[SevenNet-l3i5 (machine-learned potential)] rhombohedral Hf2Co3Fe (R-3m, No. 166): cell volume per atom = 13.8 A^3/atom
[PBEsol+D3(BJ)-ATM] orthorhombic Ag2SnS2Te (Imm2, No. 44): cell volume per atom = 25.4 A^3/atom
[PET-OMat-S (machine-learned potential)] tetragonal TlInTe2 (I4/mcm), -2% biaxial strain in the (100) plane: cell volume per atom = 34.1 A^3/atom; vs experiment: unstrained TlInTe2 (I4/mcm): volume 32.28 Å³/atom (diffraction)
[vdW-DF] C2H4S2 (Pna21), at 3 GPa: cell volume per atom = 12.4 A^3/atom